{"formula": "tin arsenide (Sn4As3)", "sg": "R-3m", "xc": "DFT (r2SCAN)", "electrical resistivity at 300 K [μΩ-cm]": 23, "experiment": "resistivity = 34 μΩ cm (single crystal, in the basal plane, 300 K, four-probe)"}
{"formula": "ordered MgSe0.2S0.8", "sg": "I4/mmm", "xc": "r²SCAN+rVV10", "κ_lat along the a axis at 300 K from the phonon Boltzmann equation in r2SCAN [W/(m K)]": 9.73, "b-axis lattice thermal conductivity at 300 K from the Boltzmann transport equation with r2SCAN [W/(m K)]": 9.73, "phonon thermal conductivity along the c axis at 300 K from r2SCAN Boltzmann transport calculations [W/(m K)]": 6.25, "Λ_50 at 300 K (phonon BTE, r2SCAN) [nm]": 33.3, "average LTC at 300 K excluding isotope scattering, from r2SCAN Boltzmann transport calculations [W/(m K)]": 8.79, "r2SCAN BTE 4ph share of heat-carrying phonon scattering at T = 300 K [%]": 12.9}
{"formula": "Ru3Ge7", "sg": "Im-3m", "xc": "DFT (r2SCAN)", "shear modulus [GPa]": 31, "Young's modulus E [GPa]": 86}
{"formula": "Ca2LaAgF8", "sg": "I4/mmm", "xc": "r²SCAN+rVV10", "static dielectric constant ε_0": 8}